Pb4LuNb3O13 (P1) by r²SCAN → cell volume per atom 14.9 A^3/atom
V2IrB2 (Pnnm) by r²SCAN → cell volume per atom 10.1 A^3/atom
monoclinic Ag3Ru2Sb(SO4)6 (#5) by r2SCAN+U → cell volume per atom 13.3 A^3/atom
Be49C17N10 (R3m) by r²SCAN → cell volume per atom 6.8 A^3/atom
cubic Tc2AlSi (technetium aluminum silicide) (#225) by r²SCAN → cell volume per atom 13.2 A^3/atom
Th2C (R-3m) by r2SCAN+D4 → cell volume per atom 24.7 A^3/atom
orthorhombic Ba6La3Cu6Ta3O25 (#47) by r²SCAN → cell volume per atom 13.3 A^3/atom
orthorhombic BaAgScTe3 (barium silver scandium telluride) (#63) by r2SCAN+rVV10 → cell volume per atom 30.3 A^3/atom
alpha-PbSnF4 (#129) by PBEsol → cell volume per atom 16.1 A^3/atom
orthorhombic MgTe2O5 (#60) by r²SCAN → cell volume per atom 14.6 A^3/atom; vs expt.: volume 14.44 Å³/atom (295 K, diffraction)
cubic Ra2CeRuO6 (radium cerium ruthenium oxide) (#225) by r²SCAN → cell volume per atom 15.4 A^3/atom
MnAlB (Cmcm) by r²SCAN → cell volume per atom 10.5 A^3/atom
Ti4Ta4C7 (R3m), no spin by r²SCAN → cell volume per atom 11.3 A^3/atom
orthorhombic Gd3RuO7 (gadolinium ruthenium oxide) (#63) by r2SCAN+rVV10 → cell volume per atom 12.9 A^3/atom; vs expt.: volume 13.11 Å³/atom (diffraction)
tetragonal HfPt6Ag intermetallic (#123) by r²SCAN → cell volume per atom 15.9 A^3/atom
triclinic Lu8Si4O19(O2) (#1) by r²SCAN → cell volume per atom 12.5 A^3/atom
monoclinic CoRhGe2 (cobalt rhodium germanide) (#12) by r²SCAN → cell volume per atom 14.3 A^3/atom
monoclinic Cs2Mg3HfSe6 (cesium magnesium hafnium selenide) (#14) by r2SCAN+rVV10 → cell volume per atom 28.8 A^3/atom
tetragonal Cd2GeSiAs4 (#82) by r2SCAN+rVV10 → cell volume per atom 24.3 A^3/atom
hexagonal ScS (scandium sulfide) (#194) by r2SCAN+rVV10 → cell volume per atom 17.9 A^3/atom; vs expt.: ScS (Fm-3m): volume 17.23 Å³/atom (diffraction)
monoclinic Ga6SnIO13F3 (#8) by optB86b-vdW → cell volume per atom 10.8 A^3/atom
triclinic CaMgMo6S8 (calcium magnesium molybdenum sulfide) (#1) by r2SCAN+rVV10 → cell volume per atom 18.3 A^3/atom
tetragonal Li2Ga5Se8 (lithium gallium selenide) (#81) by r2SCAN+rVV10 → cell volume per atom 24.4 A^3/atom
monoclinic NaCa3AlAs2Se2 (#15) by r2SCAN+rVV10 → cell volume per atom 24.3 A^3/atom
NaScTiO4 (Pnma) by r²SCAN → cell volume per atom 11.0 A^3/atom
cubic LaIn3 intermetallic (#221) by r²SCAN → cell volume per atom 27.1 A^3/atom
trigonal Zr4In2GaN2 (zirconium indium gallium nitride) (#156) by r²SCAN → cell volume per atom 17.9 A^3/atom
In2SeS2 (I41md) by r2SCAN+rVV10 → cell volume per atom 30.2 A^3/atom
cubic Mg4Pd12B (magnesium palladium boride) (#229) by r²SCAN → cell volume per atom 14.8 A^3/atom
monoclinic Tl2ZnB2O5 (#15) by r²SCAN → cell volume per atom 15.3 A^3/atom
rhombohedral Mg3ScN3 (magnesium scandium nitride) (#148) by r²SCAN → cell volume per atom 12.2 A^3/atom
trigonal HfZn4P4 (hafnium zinc phosphide) (#164) by r2SCAN+rVV10 → cell volume per atom 18.4 A^3/atom